With HSE, we obtain for Ca3Si2O7 [Ima2] a theoretical band gap of 6.43 eV. With HSE, we obtain for RuSi2 [Cmce] a theoretical band gap of 1.14 eV. Calculations on Ge3Mg8O16Si [P-4m2, #115] with r²SCAN yield a volume of 9.8 Å³/atom. With r²SCAN, we obtain for PdPt4Au [C2/m] a theoretical band gap of 0.00 eV. Calculations on alpha-PbO2-type O2Sn [Pbcn, #60] with r²SCAN yield a volume of 11.9 Å³/atom. Measurements on O2Sn (P42/mnm) find a volume of 11.92 Å³/atom (diffraction). With r²SCAN, we obtain for F2Mg7O6 [P-3m1, #164] a bulk modulus of 74 GPa. With r²SCAN+rVV10, we obtain for Cu2Se [Pnnm, #58] a formation energy of -0.08 eV/atom. As measured, Cu2Se (phase not stated) has a formation enthalpy of -59.4 kJ/mol (298 K). With RPBE, we obtain for B24Nb10TiV [P-6m2, #187] (compare: mixture) a volume in RPBE of 9.24 Å³ per atom, a formation energy in RPBE of -0.741 eV per atom and a largest moment on an atom in RPBE of 0.00 μB. With r²SCAN, we obtain for BiNaTe2 [Fd-3m, #227] a shear modulus of 19 GPa and a Young's modulus of 47 GPa. With r²SCAN, we obtain for Mn3O10Se3 [C2/m, #12] (remark: the magnetic order is undecided) a largest atomic moment of 4.00 μB, a magnetisation of 0.17 T, a size of the spin polarisation at Fermi level of 56 % and a lead of parallel spins over the best other order of -7 meV per magnetic atom. Calculations on a (102)-oriented surface of stannite CdCu2SiTe4 [I-42m, #121] with r²SCAN+rVV10 yield a surface energy of 0.51 J/m2. Calculations on LiZnTlGeP4 [I-4] (face: (0 0 1)) with r²SCAN, with faces that a learned potential relaxed and DFT didn't yield a formation energy of a 5 nm particle, from slabs that a learned potential relaxed and DFT didn't of -0.127 eV per atom. With r²SCAN, against HSE06's band edges, we obtain for N on O's site in ZrSiO4 [I41/amd] a defect's donor level, below the conduction-band bottom of 5.08 eV, a defect's acceptor level, above the valence-band top of 2.52 eV and a depth of N's deepest level of 2.52 eV. Calculations on a (101)-oriented surface of AlCu2Hf2InPt2 [P-4m2, #115] with r²SCAN yield a surface energy of 1.67 J/m2. With r²SCAN, we obtain for Cd3Pt5 [Pmmm, #47] a theoretical band gap of 0.00 eV. Calculations on AlPSe4SiZn2 [C2221, #20] with r²SCAN yield a shear modulus of 32 GPa and a Young's modulus of 81 GPa. With r²SCAN+rVV10, we obtain for CsMnO4 [Pnma, #62] a density of 3.84 g/cm³, an energy above competing phases of 12 meV/atom and a cohesive energy of 4.24 eV/atom. As measured, CsMnO4 (Pnma) has a density of 3.597 g/cm³ (orthorhombic). With r²SCAN, we obtain for Sc3Ti5SbO16 [C2/m] a formation energy of -3.24 eV/atom. Calculations on CsSiAsTe [P-1] with r²SCAN yield a formation energy of -0.54 eV/atom. With r²SCAN, we obtain for O2Si [Pm-3m, #221] a net magnetic moment of 0.00 μB/atom. With r²SCAN, we obtain for a (101)-oriented surface of As4Ca2Cu6Li4S13 [I-42m, #121] (remark: may be polar) a surface energy of 0.43 J/m2. With r²SCAN, we obtain for Mg2O9Sc2Sn2 [P-3c1, #165] a bulk modulus of 163 GPa. Calculations on a (100)-oriented surface of Ag4Cd8IIn3MgSe15 [Pm, #6] with r²SCAN yield a surface energy of 0.34 J/m2. Calculations on O7Sr2Ta2 [Cmc21, #36] with r²SCAN+rVV10 yield a formation energy of -3.38 eV/atom. With r²SCAN, we obtain for Sr5Rh6Ga6 [Im-3m] a density of 6.74 g/cm³, a cohesive energy of 3.96 eV/atom and a states at Fermi level of 0.678 per eV per atom. With r²SCAN, we obtain for a (0001)-oriented surface of B8Ga2In2Ti7 [P-3m1, #164] a surface energy of 0.18 J/m2. Calculations on FO5SSb [P21/c, #14] with HSE yield a theoretical band gap of 4.47 eV. With r²SCAN, we obtain for Hg2ReO5 [P21/c] a mean surface energy of the equilibrium shape of 0.21 J/m², a share of the equilibrium shape on its main form of face of 40 %, a flatness of the equilibrium shape of 2.12, an elongation of the equilibrium shape of 1.27, a sphericity of the equilibrium shape of 0.80 and a formation energy of a 5 nm particle of -1.143 eV per atom. Calculations on Mg3Rh2F12 [P-421m] with r²SCAN yield a net magnetic moment of 0.00 μB/atom. Calculations on Hf2Se6Ta [P-31m, #162] with r²SCAN+rVV10 yield a shear modulus of 27 GPa and a Young's modulus of 66 GPa. Calculations on Gd4NiHf2O12 [P1] with HSE yield a theoretical least direct gap of 1.55 eV. With r²SCAN, we obtain for Ba5O12Zr4 [I4/mmm, #139] a volume of 16.2 Å³/atom.